Simulation summary

HSE06 predicts that orthorhombic PdK2S2 (Pbam) has a cell parameter a of 6.933 Å, a b of 10.04 Å, a c-axis length of 3.545 Å, a crystal density of 3.349 g cm⁻³, a mean nearest-neighbor separation of 2.734 Å and a shortest interatomic distance of 2.367 Å.
r²SCAN predicts that Au substituting for Cd (site 1 of 3) in Cd3ZnSe4 (Pm) (1 in 12) has a cell parameter a of 6.988 Å, a b of 4.193 Å, a c-axis length of 7.372 Å, an average of the 4 shortest interatomic distances from the doping site of 2.579 Å and a relative variation of the volume per atom of -0.809 %.
r²SCAN predicts that rhombohedral Y2SbTe (R-3m) has a cell parameter a of 4.377 Å and a c-axis length of 21.48 Å.
r²SCAN predicts that hexagonal caesium hydride (P6_3/mmc) has a cell parameter a of 4.376 Å and a c-axis length of 7.606 Å.
r²SCAN predicts that cubic Ni4RhHf (F-43m) has a cell parameter a of 6.672 Å.
r²SCAN predicts that an aluminum-on-nickel substitution in orthorhombic NiNbB2 (Pnma) (12.5% Al doping) has a cell parameter a of 6.061 Å, a b of 3.117 Å, a c-axis length of 8.177 Å, an average of the 5 shortest interatomic distances from the doping site of 2.170 Å and a relative variation of the volume per atom of 1.039 %.
r²SCAN gives tetragonal ZnCu2La3 (P4/mmm) a cell parameter a of 3.684 Å, a c-axis length of 11.05 Å, a crystal density of 6.745 g cm⁻³, a mean nearest-neighbor separation of 3.176 Å and a shortest interatomic distance of 3.161 Å.
HSE06 predicts that monazite-type anhydrous calcium sulfate has a cell parameter a of 6.386 Å, a b of 6.929 Å, a c-axis length of 8.119 Å and a conventional unit-cell parameter β of 126.2 °.
r²SCAN gives a 2D sheet of Zr2SSe3 a cell parameter a of 3.781 Å, a b of 6.546 Å and a thickness t measured between outermost atomic centres of 3.162 Å.
r²SCAN gives Hf substituting for Ca in CaSi2 (I41/amd) (1 in 10) a cell parameter a of 4.246 Å, a c-axis length of 13.35 Å, an average of the 12 shortest interatomic distances from the doping site of 3.085 Å and a relative variation of the volume per atom of -2.021 %.
r²SCAN gives tetragonal ZnRh3W2 (P4/mmm) a cell parameter a of 2.784 Å, a c-axis length of 11.00 Å, a crystal density of 14.45 g cm⁻³, a mean nearest-neighbor separation of 2.670 Å and a shortest interatomic distance of 2.633 Å.
When YVO4 (I41/amd) is measured, a = 7.133, c = 6.291 Å (zircon, single crystal). r²SCAN predicts that tetragonal yttrium vanadate (I4_1/amd) has a cell parameter a of 7.130 Å and a c-axis length of 6.296 Å.
r²SCAN gives a gallium-on-zinc substitution (site 3 of 4) in triclinic ZnCdTe2 (P1) (sublattice concentration 1/8) a cell parameter a of 4.496 Å, a b of 8.656 Å, a c-axis length of 13.91 Å, an average of the 4 shortest interatomic distances from the doping site of 2.779 Å and a relative variation of the volume per atom of 1.218 %.
In the lab, Al3Pt2 (P-3m1) shows a = 4.207, c = 5.173 Å (Ni2Al3 type, powder XRD with LaB6 standard). r²SCAN gives trigonal Al3Pt2 (P-3m1) a cell parameter a of 4.207 Å and a c-axis length of 5.199 Å.
r²SCAN predicts that a calcium-on-magnesium substitution in cubic GaNiIrMg (F-43m) (25% Ca doping) has a cell parameter a of 6.068 Å, an average of the 8 shortest interatomic distances from the doping site of 2.716 Å and a relative variation of the volume per atom of 4.066 %.
r²SCAN predicts that a mercury-on-indium substitution in cubic indium digermanate (sublattice concentration 1/8) has a cell parameter a of 9.772 Å, an average of the 2 shortest interatomic distances from the doping site of 2.225 Å and a relative variation of the volume per atom of 1.036 %.
r²SCAN predicts that Si substituting for P (3-fold site) in CsCdInP2 (C2/m) (1 in 12) has a cell parameter a of 13.99 Å, a b of 4.352 Å, a c-axis length of 10.37 Å, an average of the 3 shortest interatomic distances from the doping site of 2.664 Å and a relative variation of the volume per atom of 0.650 %.
r²SCAN gives a molybdenum-on-tungsten substitution in orthorhombic CrWO4 (Cmmm) (sublattice concentration 1/4) (remark: not the ground state) a cell parameter a of 6.433 Å, a b of 6.688 Å, a c-axis length of 2.947 Å, an average of the 6 shortest interatomic distances from the doping site of 2.032 Å and a relative variation of the volume per atom of 0.565 %.
r²SCAN predicts that a lead-on-indium substitution in hexagonal GaInO3 (16.7% Pb doping) has a cell parameter a of 3.345 Å, a c-axis length of 12.12 Å, an average of the 6 shortest interatomic distances from the doping site of 2.336 Å and a relative variation of the volume per atom of 2.098 %.
r²SCAN predicts that Ir substituting for Rh (next to 4 Mg and 4 Y) in MgY2Rh3 (P-3m1) (1 in 18) has a cell parameter a of 4.692 Å, a c-axis length of 11.50 Å, an average of the 8 shortest interatomic distances from the doping site of 2.837 Å and a relative variation of the volume per atom of 0.025 %.
r²SCAN predicts that monoclinic CrW5 (C2/m) has a cell parameter a of 9.865 Å, a b of 3.130 Å, a c-axis length of 6.254 Å, a crystal density of 17.59 g cm⁻³, a mean nearest-neighbor separation of 2.683 Å and a conventional unit-cell parameter β of 108.3 °.
r²SCAN predicts that an indium-on-aluminum substitution in a sheet of Al2MgSe4 (sublattice concentration 1/8) has a cell parameter a of 3.913 Å, a thickness t measured between outermost atomic centres of 9.671 Å, an average of the 4 shortest interatomic distances from the doping site of 2.593 Å and a change in the in-plane area per atom of 1.268 %.
PBEsol gives a manganese-on-nickel substitution (next to 4 Ir and 8 Ni) in tetragonal Ni2RhIr (P4mm) (sublattice concentration 1/16) a cell parameter a of 2.651 Å, a c-axis length of 6.947 Å, an average of the 12 shortest interatomic distances from the doping site of 2.551 Å and a relative variation of the volume per atom of 0.350 %.
r²SCAN predicts that a gallium-on-aluminum substitution (site 1 of 3) in orthorhombic Al4Zn3La2Mg (C222) (sublattice concentration 1/12) has a cell parameter a of 6.130 Å, a b of 6.140 Å, a c-axis length of 11.04 Å, an average of the 4 shortest interatomic distances from the doping site of 2.592 Å and a relative variation of the volume per atom of -0.117 %.
PBEsol predicts that Ru substituting for Fe (next to 4 B, 5 Co and 6 Fe) in Fe5Co3B4 (Amm2) (1 in 15) has a cell parameter a of 7.005 Å, a b of 4.163 Å, a c-axis length of 7.120 Å, an average of the 15 shortest interatomic distances from the doping site of 2.488 Å and a relative variation of the volume per atom of 1.304 %.
r²SCAN predicts that orthorhombic Ni3Pt2Fe3 (Pmmm) has a cell parameter a of 3.665 Å, a b of 3.675 Å and a c-axis length of 7.385 Å.
r²SCAN gives As substituting for S (site 2 of 2) in Pb4S3Te (Cmmm) (1 in 12) a cell parameter a of 8.627 Å, a b of 12.21 Å, a c-axis length of 4.347 Å, an average of the 6 shortest interatomic distances from the doping site of 2.953 Å and a relative variation of the volume per atom of -0.178 %.
PBEsol gives a copper-on-nickel substitution (site 2 of 4) in rhombohedral Ni4PdCo3 (R3m) (6.25% Cu doping) a cell parameter a of 2.512 Å, a c-axis length of 48.63 Å, an average of the 12 shortest interatomic distances from the doping site of 2.495 Å and a relative variation of the volume per atom of 0.261 %.
r²SCAN predicts that a gold-on-magnesium substitution in monoclinic Cd3Mg2STe4 (Cm) (sublattice concentration 1/6) has a cell parameter a of 7.753 Å, a b of 22.61 Å, a c-axis length of 4.483 Å, an avg. dopant–NN distance of 2.472 Å and a relative variation of the volume per atom of -0.634 %.
r²SCAN predicts that Hf substituting for Ti in TiRuAl5 (P4/mmm) (1 in 4) has a cell parameter a of 4.129 Å, a c-axis length of 6.653 Å, an average of the 12 shortest interatomic distances from the doping site of 2.892 Å and a relative variation of the volume per atom of 1.155 %.
r²SCAN predicts that a beryllium-on-gallium substitution (site 2 of 3) in monoclinic Ga5InPAs5 (P2) (sublattice concentration 1/10) has a cell parameter a of 5.647 Å, a b of 5.652 Å, a c-axis length of 8.955 Å, an average of the 4 shortest interatomic distances from the doping site of 2.282 Å and a relative variation of the volume per atom of -2.382 %.
r²SCAN gives orthorhombic GaCu2Pt5 (Pbam) a cell parameter a of 5.393 Å, a b of 10.72 Å, a c-axis length of 3.937 Å, a crystal density of 17.11 g cm⁻³, a mean nearest-neighbor separation of 2.616 Å and a shortest interatomic distance of 2.582 Å.